First-principles data

formula; symmetry; system; functional; remark; result; experimental value
Zr3Mn4Si4 (zirconium manganese silicide); No. 71; -; r2SCAN; -; formation enthalpy -0.67 eV/atom; -
NaFe2GeN; No. 63; (110) face; r2SCAN; -; specific surface energy 1.06 J/m2; -
YMnO3 (yttrium manganese oxide); No. 185; -; r2SCAN; the magnetic order is undecided; "largest site-resolved magnetic moment 3.17 Bohr magnetons; magnetisation μ0M 0.25 T; ferromagnetic stabilization energy relative to the lowest competing magnetic order -39 meV per magnetic atom"; "ordered moment 3 μB (hexagonal ferroelectric, for Mn, neutron diffraction); YMnO3 (hexagonal, P63cm): saturation moment per atom 0.04 μB (in a saturating field, average per Mn over oxygen-deficient strained film on Al2O3 with coexisting ferromagnetic and antiferromagnetic regions, SQUID magnetometry)"
Mo3Mn3B8 (molybdenum manganese boride); No. 25; -; r2SCAN; -; volume 8.9 Å3/atom; -
ScAs3Te6; No. 11; -; r²SCAN+rVV10; -; "shear modulus μ 15 GPa; Young's modulus E 38 GPa"; -
VNi15Al4 intermetallic; No. 123; -; r2SCAN; -; formation enthalpy -0.40 eV/atom; -
CaY3Rh8; R3m; -; the RPA on the volume (on r²SCAN's orbitals); -; volume in the random-phase approximation 17.62 Å3/atom; -
MnCoB3 (manganese cobalt boride); No. 63; -; r2SCAN; -; net spin moment 0.00 μ_B/atom; -
Mg7Al22O40; Cm; -; diffusion Monte Carlo on cohesion (with LDA's fixed nodes, against r²SCAN); -; DMC correction to E_coh -0.01 eV/atom; -
L21 Fe2VSi; -; (110) face; r2SCAN; -; work function 4.63 eV; -
omega-phase Zr; -; ISPIN = 1; r2SCAN; -; "shear modulus μ 49.3 GPa; Young's modulus E 127 GPa"; Zr (P6/mmm): shear modulus 45.1 GPa (ultrasonic interferometry at 6.9-10.9 GPa), Young's modulus 118.3 GPa (ultrasonic velocities)
VCrGeC; P-3m1; -; r2SCAN; -; "ρ_calc 6.55 g/cm3; energy above the convex hull of competing phases 18 meV per atom; cohesive energy (E_coh) 5.21 eV/atom; DOS(EF) 0.51 per eV per atom"; -
FeCuZn intermetallic; No. 129; (001) face; r2SCAN; -; specific surface energy 1.65 J/m2; -
Al2CTe; I-42d; (101) surface; r2SCAN; -; specific surface energy 1.00 J/m2; -
PuRh3B2; P6/mmm; -; r2SCAN; -; volume 13.2 Å3/atom; -
Y3Ge (yttrium germanide); No. 62; ISPIN = 1; r2SCAN; -; bulk modulus B0 55 GPa; -
LaNiSi; I41md; -; r2SCAN; -; net spin moment 0.00 μ_B/atom; -
HfTi3N4 (hafnium titanium nitride); No. 65; double counting: fixed, bands: pbesol, kelvin: 600; PBEsol+DMFT at 600 K with a fixed double counting, paramagnetic; -; "DMFT gap in the paramagnetic phase 0.0 eV; DMFT mass enhancement 1/Z 1.21; γ_DMFT per f.u. 9.5 mJ/(mol K²); largest long-lived local moment of the paramagnet along a single axis from dynamical mean-field theory 0.14 Bohr magnetons; largest DMFT instantaneous local moment m_inst along the spin quantisation axis 1.464 Bohr magnetons"; -
Ca2SeBr2; No. 164; -; r2SCAN; -; "ρ_calc 3.44 g/cm3; energy above the convex hull of competing phases 1 meV per atom; cohesive energy (E_coh) 4.19 eV/atom"; -
CdZn4S5; P3m1; -; HSE06; -; "calculated direct gap Eg^dir 2.57 eV; calculated SOC-corrected band gap 2.54 eV"; CdZn4S5 (alloy, F-43m): band gap 3.25 eV (film, 190 nm, optical absorption)
zircon-type LuVO4; I41/amd; -; r2SCAN; -; "shear modulus μ 58 GPa; Young's modulus E 155 GPa"; -
CsSb5Te8; No. 12; -; r²SCAN+rVV10; -; bulk modulus B0 27 GPa; -
PbMgO3 (lead magnesium oxide); No. 161; -; r2SCAN; -; volume 12.1 Å3/atom; -
zinc-blende InAs; F-43m; -; r2SCAN; -; volume 28.5 Å3/atom; volume 27.79 Å³/atom (diffraction)